Calculated properties

| crystal | space group | case | lab value | theory | remark | result |
|---|---|---|---|---|---|---|
| orthorhombic B6N5P | Amm2, #38 | - | - | SevenNet-0 (machine-learned potential) | doubtful: it includes the strain energy of another functional's geometry | formation energy per atom -0.8 eV per atom |
| MgZn3O4 | Pmm2 | -1.5% biaxial strain in the (001) plane | - | SCAN | doubtful | hole effective mass (harmonic mean over directions) 0.707 m_e |
| hexagonal AlN | P-6m2, #187 | P = 3 GPa | AlN (wurtzite, P63mc) at ambient pressure: density = 3.3 g/cm³ (298 K) | PBE | - | crystallographic density D_x 3.828 g/cc; average nearest-neighbour interatomic distance 2.077 Å; smallest separation between any aluminum atom and another atom 2.077 Å |
| cubic HfFe2 | Fd-3m, #227 | - | - | r2SCAN | - | density of electronic states g(E) within roughly 0.2 eV on either side of the Fermi level 0.469 states/eV per atom; spin polarization P close to the Fermi level -2.69 %; VRH shear modulus G 97.40 GPa; isotropic Young's modulus in the Voigt–Reuss–Hill (VRH) scheme 241.4 GPa; C11 262.4 GPa; C12 100.3 GPa |
| rhombohedral PbSiP2 | R3m, #160 | - | - | LDA | doubtful: the gap is so narrow that the bands may be crossed or inverted | calculated electronic band gap 0.1 eV |
| InGa3O6 | Cm | +2% biaxial strain in the (010) plane | - | PBEsol | - | first-shell In bond distance (max.) 2.228 Å; lattice strain perpendicular to the (010) planes -1.185 % |
| rhombohedral BaTiO3 | R3m | - | BaTiO3 (tetragonal, P4mm): band gap = 3.2 eV (approximate) | LDA+SOC | - | calculated electronic band gap 2.5 eV |
| monoclinic Hf2WSiO8 | Pm, #6 | - | - | PBEsol | - | calculated electronic band gap 0.0 eV |
| rhombohedral SnGeSeTe | R3m, #160 | +1% (11-20) biaxial strain, out-of-plane dimension fixed | - | PBE | - | calculated electronic band gap 0.4 eV |
| RbKS3 | Cmc21 | -1.5% uniaxial strain along [001] | - | PET-OMat-S (machine-learned potential) | - | strain energy per atom 0.256 meV/atom; longitudinal stress in uniaxial tension (+) or compression (−) -0.189 GPa |
| Ru2FeBi | Fm-3m | on the lattice of Ru2FeSn | - | r2SCAN | - | calculated electronic band gap 0.0 eV |
| PbSrTi2O6 | Amm2 | - | - | HSE06 | - | calculated minimum vertical band gap 3.866 eV |
| Mo3WS8 | Imm2 | - | - | PBE | doubtful | average electron effective mass 0.58 m_e |
| orthorhombic AuAg2Sn3 | Fmm2, #42 | uniaxial strain ε = -2% along [100] | - | PET-OMAD-S (machine-learned potential) | - | V/N 21 Å³ per atom |
| L12 Fe3Ga | Pm-3m, #221 | under biaxial strain of +0.75% in the (001) plane | unstrained Fe3Ga (Fm-3m): ordered moment = 2.5 μB (for Fe) | PBEsol | - | density of electronic states g(E) within roughly 0.2 eV on either side of the Fermi level 0.512 states/eV per atom; ⟨v_F⟩ 2.624 10⁵ m/s; spin polarization P close to the Fermi level -13.07 %; highest spin magnetic moment among all atomic sites 2.320 Bohr magnetons; strain energy per atom 0.300 meV/atom; mean in-plane stress σ_∥ (positive = tensile) 0.586 GPa |
| LaScBr4Cl2 | Pm | -0.75% uniaxial strain along [001] | - | PBEsol | - | V/N 29 Å³ per atom |
| hexagonal Pd2Ge | P-62m | - | a = 6.712, c = 3.408 Å (Fe2P type), density = 10.69 g/cm³ (Fe2P type, X-ray density) | PBEsol | - | unit cell dimension a 6.673 Å; c-axis lattice parameter 3.443 Å; crystallographic density D_x 10.71 g/cc; average nearest-neighbour interatomic distance 2.521 Å; minimum first-shell distance around Ge 2.470 Å; first-shell Ge bond distance (max.) 2.682 Å |
| orthorhombic CSi9 | Imm2, #44 | - | - | PET-OMat-S (machine-learned potential) | - | formation energy per atom 0.1 eV per atom |
| CsCl-type CoFe | - | - | - | r2SCAN | doubtful | ⟨v_F⟩ 6.549 10⁵ m/s |
| rhombohedral AuGaSSe | R3m, #160 | with the lattice vectors of AuInSSe | - | PBE+D3(BJ) | - | average nearest-neighbour interatomic distance 2.406 Å; mean bond length between the Ga site and its 4 nearest neighbours 2.519 Å |
| tetragonal HfTiO4 | I-4m2, #119 | under biaxial strain of +0.75% in the (001) plane | - | PBE | - | lattice strain perpendicular to the (001) planes -0.956 % |
| monoclinic CoNi3Si4 | Pm, #6 | - | - | SevenNet-l3i5 (machine-learned potential) | - | V/N 12 Å³ per atom |
| Bi2TeSe | P3m1 | - | - | GFN1-xTB (tight binding) | - | C44 24.47 GPa |
| hexagonal WSSe | P-6m2, #187 | under biaxial strain of -1.6% in the (0001) plane | WSSe (P3m1): highest zone-centre phonon = 422 cm⁻¹ (film, 1 layer, 10 K, Raman) | PET-MAD-S 1.6+D3(BJ) (machine-learned potential) | without LO-TO splitting | top zone-centre optical mode 424 1/cm |